Compound, Symmetry, Functional, Mean atomic volume [Å³/atom], measured
orthorhombic MoFeSi, Pnma, r2SCAN meta-GGA, 13, -
cubic Sr2FeAlO6, Fm-3m, r2SCAN+U, 11, -
rhombohedral ordered ZnTe0.25Se0.75, R3m, r2SCAN meta-GGA, 24, -
orthorhombic CuFeO(PO4), Pnma, r2SCAN+U, 11, volume = 10.77 Å³/atom (diffraction)